crystal & symmetry & case & theory & remark & result & experimental value \\
\hline
orthorhombic Mg$_{2}$PN$_{3}$ & Cmc2$_{1}$ & uniaxially strained by +1.5% along [001] & WC & - & calculated minimum direct band gap 4.409 eV & - \\
rhombohedral Cd$_{2}$SeTe & R3m & - & PET-OMat-S (machine-learned potential) & - & elastic constant C$_{44}$ 12.33 GPa; Poisson's ratio from the Hill-averaged bulk and shear moduli 0.336; longitudinal wave speed c$_{L}$ in a polycrystal 3.256 km s⁻¹; v$_{t}$ (polycrystal) 1.617 km s⁻¹; Θ$_{D}$ (elastic) 168.4 K & - \\
anorpiment (As$_{2}$S$_{3}$) & - & under an applied pressure of 0.5 GPa & r²SCAN+D3(BJ) & - & lowest photon energy hν with α ≥ 10 μm⁻¹ 2.741 eV; reflectance at 589 nm 25.98 %; n(589 nm) 3.079; extinction coefficient k at 589 nm 0.005; n(193 nm) 1.920; extinction coefficient k at 193 nm 1.954 & As2S3 (amorphous) at ambient pressure: refractive index 2.4 (fiber glass) \\
Ga3N2P & R3 & - & PET-OMat-S (machine-learned potential) & - & average volume per atom 14.5 A^3/atom & - \\
monoclinic C$_{7}$H$_{5}$IO$_{2}$ & P2$_{1}$ & under an applied pressure of 4.5 GPa & r²SCAN+D3(BJ) & without LO-TO splitting & top zone-centre optical mode 3253 cm-1 & - \\
Cd2PbSiP4 & I-42m & - & GGA-PBEsol & - & ΔH$_{f}$ -0.01 eV/atom & - \\
hexagonal HgTe & P6$_{3}$/mmc & - & WC & doubtful & mean carrier speed at the Fermi energy 3.300 10⁵ m/s & - \\
TiTaCo5Pt & Pmm2 & - & MS-B86bl & - & ΔH$_{f}$ -0.38 eV/atom & - \\
monoclinic Li$_{2}$HgSnS$_{2}$Te$_{2}$ & C2 & +3.6% [010]/[001] shear strain & GGA-PBEsol & - & calculated minimum direct band gap 1.020 eV & - \\
triclinic Mg$_{2}$Ag$_{3}$PdAl$_{4}$ & P1 & - & rMS-RPBEl & - & density of states N(E) averaged over approximately E$_{F}$ ± 0.2 eV 0.273 states/eV per atom & - \\
wolframite-type ScNbO$_{4}$ & - & - & HSE & - & calculated energy band gap 5.14 eV & band gap 4.8 eV (monoclinic wolframite-type, powder, UV-vis diffuse reflectance) \\
tetragonal Na$_{2}$H$_{4}$InO$_{4}$F & P4/nmm & - & DFT-LDA & - & electron effective mass 0.52 m₀ & - \\